Computed values

We ran LDA on RbScO2 (space group P6_3/mmc, No. 194) ((0001)-plane biaxial strain: -4.5%) and found that its me* is 0.54 m0. We ran r2SCAN+D4 on Al4Se3S (space group P3m1, No. 156) and found that its me* is 0.50 m0. We ran PBE+D3(BJ) on Ga2B2N3P (space group P3m1) and found that its mean density of states in a window of roughly ±0.2 eV centred on EF is 0.226 states/eV per atom. When tetragonal silver gallium sulfide ((001)-plane biaxial strain: +1%) is calculated with PBE+D3, the computed smallest direct gap is 1.049 eV. In experiments on unstrained AgGaS2 (I-42d), the band gap is 2.65 eV. We ran PBEsol on La2InFeO6 (space group R-3) and found that its volumetric mass density is 6.975 g/cm^3, its nearest-neighbor distance averaged over all atoms is 2.091 Å, its length of lattice vector a is 5.752 Å, its c is 13.57 Å and its In-site bond length averaged over the 6 nearest neighbours is 2.148 Å. When SiGeO4 (space group Cmmm, No. 65) is calculated with PET-OMat-S+D3(BJ) (machine-learned potential), the K0 is 249 GPa. We ran r2SCAN on Mg3ZnO4 (space group Pm-3m, No. 221) and found that its atomic volume is 9.4 Å3/atom. We ran PBEsol on CuGaW2O8 (space group P2, No. 3) and found that its me* is 1.55 m0. We ran LDA on ZrIr4Zn (space group F-43m) and found that its length of lattice vector a is 7.248 Å, its volumetric mass density is 16.14 g/cm^3, its nearest-neighbor distance averaged over all atoms is 2.703 Å, its minimum first-shell coordination distance d_min of Zn is 3.004 Å and its longest center-to-vertex distance in the Zn coordination polyhedron is 3.138 Å. We ran SevenNet-0 (machine-learned potential) on CdCuAl4O8 (space group F-43m) (+1% biaxial strain in the (001) plane) and found that its atomic volume is 10.4 Å3/atom. When Ga3InAs3Sb (space group Cm, No. 8) is calculated with PET-OMat-S+D3(BJ) (machine-learned potential), the polycrystalline shear modulus in the Voigt-Reuss-Hill approximation is 31.87 GPa, the E_VRH is 80.79 GPa, the νH is 0.267, the empirical-model Hv is 4.813 GPa, the longitudinal wave velocity of the polycrystalline aggregate is 4.304 km s⁻¹ and the polycrystalline transverse sound velocity is 2.425 km s⁻¹. We ran PET-OMAD-S (machine-learned potential) on wurtzite gallium arsenide (space group P6_3mc, No. 186) (remark: without LO-TO splitting) and found that its highest-frequency Γ mode without LO–TO splitting is 254 cm-1. As measured, GaAs (P63mc) has a highest zone-centre phonon of 267 cm⁻¹ (nanostructure, Raman scattering at room temperature). When NbMoN2 (space group P-3m1, No. 164) (uniaxial strain ε = -3% along [0001]) is calculated with PBE (remark: doubtful), the E_strain is 21.11 meV/atom. When NbW2Mo (space group Pm, No. 6) is calculated with PET-OMAD-S (machine-learned potential), the configurational energy (P2/m ordering taken as zero) is -0.820 meV/atom. We ran LAK on PbGe7 (space group Pmm2, No. 25) (+1.5% shear deformation between [100] and [010]) and found that its mean density of states in a window of roughly ±0.2 eV centred on EF is 0.020 states/eV per atom. We ran MACE-MPA-0+D3(BJ) (machine-learned potential) on AlCu2InO4 (space group P-3m1, No. 164) ((0001)-plane biaxial strain: -1.6%) and found that its min. optical phonon freq. at Γ (imag. as negative) is 49.05 cm-1. When MnCo2Cr2O8 (space group C2/m, No. 12) is calculated with r2SCAN, the maximum local spin moment is 2.920 Bohr magnetons. We ran PET-MAD-S 1.6 (machine-learned potential) on W3MoO12 (space group P4mm) (+0.75% biaxial strain in the (001) plane) and found that its E_strain is 1.819 meV/atom and its average of the two in-plane principal stresses (tension taken as positive) is 2.784 GPa. When TiVSi4 (space group P2_1/m, No. 11) is calculated with r2SCAN, the mean density of states in a window of roughly ±0.4 eV centred on EF is 0.437 states/eV per atom. We ran LAK on Pd2Ni2AuIn5 (space group Pm, No. 6) ((001)-plane biaxial strain: +2%) (remark: doubtful) and found that its mean density of states in a window of roughly ±0.2 eV centred on EF is 0.377 states/eV per atom. When Sn4SiGe3 (space group P3m1) is calculated with GFN1-xTB (tight binding), the atomic volume is 28.1 Å3/atom. When Sn2Al (space group I4/mmm, No. 139) is calculated with r2SCAN+rVV10, the mean density of states in a window of roughly ±0.2 eV centred on EF is 0.534 states/eV per atom. We ran PBEsol+D3(BJ) on LiBeAs (space group P4/nmm, No. 129) ((110)-plane biaxial strain: +2.25%) and found that its E_strain is 3.797 meV/atom and its average of the two in-plane principal stresses (tension taken as positive) is 1.924 GPa. We ran PET-OMat-S+D3(BJ) (machine-learned potential) on Zn2CdO3 (space group Cmc21) and found that its min. optical phonon freq. at Γ (imag. as negative) is 71.54 cm-1. We ran SCAN on Ca2Mg4AsBi3 (space group Cm, No. 8) (uniaxially strained by +2.4% along [001], zero transverse strain) and found that its me* is 0.05 m0. When Ga2AlP2Sb (space group P3m1, No. 156) is calculated with PBE, the enthalpy of formation is -0.33 eV/atom. We ran PBE on In2Al2P3As (space group Amm2, No. 38) and found that its enthalpy of formation is -0.40 eV/atom. We ran HSE06@PBE on clinoenstatite-type magnesium metagermanate (at 4.5 GPa) and found that its computed energy band gap is 4.30 eV. Measurements on MgGeO3 (Pbca) at ambient pressure find an optical gap of 5.68 eV (polycrystal, 295 K, diffuse reflectance). We ran BLYP on a 2D form of Mn2FeO6 (remark: not the ground state) and found that its workfunction is 7.03 eV. When a 2D form of molybdenum diselenide (MoSe2) (-1% in-plane biaxial strain) is calculated with PBEsol, the E_strain is 2.902 meV/atom and the average in-plane stress (tensile positive) is -1.498 N/m. We ran r2SCAN+rVV10 on InAl4Sb5 (space group R3m, No. 160) (at 1 GPa) and found that its computed smallest direct gap is 1.230 eV. When CdZn2Te3 (space group C222_1, No. 20) ((100)-plane biaxial strain: +1.5%) is calculated with PET-OMAD-S+D3(BJ) (machine-learned potential), the E_strain is 2.199 meV/atom and the average of the two in-plane principal stresses (tension taken as positive) is 0.798 GPa.